Compound  Space group  Theory  Remark  Result  measured
Ag1 Bi1 P2 Se6  R-3  revPBE  it relaxed far from the starting structure  cell volume per atom 39.1 Å^3/atom  volume = 25.30 Å³/atom (293 K, diffraction)
scheelite-type ZrGeO<sub>4</sub>  -  vdW-DF3-opt2  -  calculated E<sub>gap</sub> 3.87 eV  -
magnetoplumbite-type SrFe<sub>12</sub>O<sub>19</sub>  -  DFT (r2SCAN)  -  magnetization M 0.62 Bohr magnetons per atom  saturation moment per atom = 0.631 μB (M-type hexagonal ferrite, low temperature)
LaFe4Sb12  Im-3  PBE+D3  -  effective isotropic shear modulus μ 62.2 GPa; Young's modulus (isotropic average) 154 GPa; isotropic Poisson's ratio 0.237; C<sub>11</sub> 215 GPa; C<sub>12</sub> 38.9 GPa; C<sub>13</sub> 38.9 GPa  shear modulus = 57 GPa (skutterudite, 298 K, 99% dense), Young's modulus = 141 GPa (skutterudite, 298 K, 99% dense), Poisson's ratio = 0.23 (skutterudite, 298 K, 99% dense)